Simulation summary

As measured, ZnTe (P63mc) has a band gap of 2.3 eV (nanostructure, micro-photoluminescence of single nanowires at room temperature). PBE0@PBE predicts that wurtzite zinc telluride in P6_3mc, No. 186 (+1.5% biaxial strain in the (0001) plane) has a calculated bandgap of 2.87 eV.
Experiment gives HfPtSi (Pnma) a volume of 15.91 Å³/atom (diffraction). MACE-MPA-0 (machine-learned potential) predicts that HfPtSi in Pnma has a volume of 16.3 A^3/atom.